First-principles data

## Hf2FeIr3 (space group Cmmm, orthorhombic), +1.5% uniaxial strain along [001]
N12 results
net moment: 0.3 μB per atom

## CrTa4NbGe6 (space group P2/m, monoclinic)
PBEsol results
net moment: 0.2 μB per atom

## L10 CoPt (space group P4/mmm, tetragonal)
r²SCAN results
net moment: 1.2 μB per atom
experiment: net moment 1.2 μB/atom

## MnCo2Ir2ZnGa2 (space group P4mm, tetragonal)
HSE06 results
net moment: 0.8 μB per atom

## Mo3Co4Sn2 (space group P-3m1, trigonal), +1.12% shear strain between [1-100] and [0001]
HISS results
net moment: 0.9 μB per atom

## MnGaAl2 (space group I4/mmm, tetragonal)
HSE06 results
net moment: 0.9 μB per atom

## Pb2FeBiO6 (space group Fm-3m, cubic)
MS-B86bl results
net moment: 0.3 μB per atom

## HfMn2Zn3 (space group P4/mmm, tetragonal), on the lattice of HfTi2Zn3
PBEsol results
net moment: 1.1 μB per atom

## Fe3PtNi12 (space group P4/mmm, tetragonal)
vdW-DF-cx results
net moment: 1.0 μB per atom

## CuMnO2 (space group P-1, triclinic), -1% uniaxial strain along [100]
vdW-DF2 results
net moment: 0.0 μB per atom

## CrCoPt2 (space group P4/mmm, tetragonal), +4.5% biaxial strain in the (001) plane, other dimensions held
r²SCAN results
net moment: 1.5 μB per atom

## C16H24F4CuN2 (space group C2)
rVV10 results
net moment: 0.0 μB per atom

## Mn3Al2Si (space group Cmmm)
LDA results
net moment: 1.1 μB per atom

## Lu4Sc2RhO12 (space group P1, triclinic)
HSE06 results
net moment: 0.2 μB per atom

## Fe5Co4Si3 (space group Imm2, orthorhombic)
PBEsol results
net moment: 1.3 μB per atom

## CrFe3Te4 (space group P-43m, cubic)
PBEsol results
net moment: 0.9 μB per atom

## MnCuZn6 (space group Fm-3m, cubic)
PBEsol results
remark: not the ground state
net moment: 0.2 μB per atom

## HfNbMn2 (space group P4/mmm, tetragonal)
LDA results
net moment: 0.0 μB per atom

## Mn2CuCd (space group F-43m, cubic), on the lattice of Mn2CuIn
r²SCAN results
net moment: 0.0 μB per atom

## Co2B (space group I4/mcm), +2.4% biaxial strain in the (001) plane
PBEsol results
net moment: 0.6 μB per atom
experiment: unstrained Co2B (I4/mcm): saturation moment per atom 0.507 μB (printed per 3d atom)

## MoPt3 (space group Pm-3m, cubic), -1.5% biaxial strain in the (001) plane
PBEsol results
net moment: 0.4 μB per atom

## CoRuCu10 (space group Cm), Cm order
PBEsol results
net moment: 0.1 μB per atom

## CoAg3 (space group Pm-3m, cubic)
MN15-L results
remark: doubtful
net moment: 0.5 μB per atom

## TiTcNiAl (space group F-43m, cubic), on the lattice of TiTcPtAl
mTASK results
net moment: 0.0 μB per atom

## LaCrH6 (space group R-3m, rhombohedral)
PBEsol+SOC results
net moment: 0.0 μB per atom

## C12H12Br2Cl2CuN2 (space group P-1, triclinic), +3% biaxial strain in the (001) plane, other dimensions held
HSE06+D3 results
net moment: 0.0 μB per atom

## V2Zr2Se7Te (space group Pm, monoclinic), on the lattice of Hf2Zr2Se7Te
vdW-DF results
net moment: 0.2 μB per atom

## Ni5Ag3 (space group Fmmm, orthorhombic), -3.6% uniaxial strain along [100], other dimensions held
PBEsol results
net moment: 0.2 μB per atom

## HfCrCN (space group P3m1, trigonal)
r²SCAN results
remark: not the ground state
net moment: 0.3 μB per atom

## Ta4CoAl3 (space group Cm)
PBEsol results
net moment: 0.1 μB per atom

## WVSTe3 (space group P3m1, trigonal), on the lattice of WMoSTe3
rev-vdW-DF2 results
net moment: 0.1 μB per atom

## Co2AgAl3 (space group P3m1), on the lattice of Co2CuAl3
PBEsol results
net moment: 0.5 μB per atom